Simulation summary

- orthorhombic CdSnO3: HSE06 calculated smallest valence-to-conduction band gap at the same k-point 2.496 eV; vs observed: optical gap 3.0 eV (at an unstated temperature)
- cubic TiS2 (space group Fd-3m), at 2 GPa: PET-OMAD-S (machine-learned potential) minimum optical phonon frequency ω_min at the Γ point (imaginary modes negative) 133.7 1/cm
- Ni2GeSi (space group Pmn21), (010) in-plane biaxial strain of -1%: PBE lattice parameter along the a axis 3.369 Å, cell parameter along the b axis 5.378 Å, c-axis lattice parameter 5.675 Å, density ρ 7.045 g/cc, average nearest-neighbour interatomic distance 2.320 Å, shortest bond length from Ge to its first coordination sphere 2.364 Å
- RuCo3Si8 (ruthenium cobalt silicide) (space group C2/m): GFN1-xTB (tight binding) arithmetic mean of the Voigt and Reuss shear moduli 33.76 GPa, VRH-averaged elastic modulus E 94.70 GPa